## tetragonal HfSnO4 [I4_1md], (110) face, film 7.2 angstroms in thickness
DFT-r2SCAN results
calculated electronic band gap: 2.92 eV

## ZnTe
DFT-PBE results
calculated electronic band gap: 1.00 eV
measured: band gap = 2.26 eV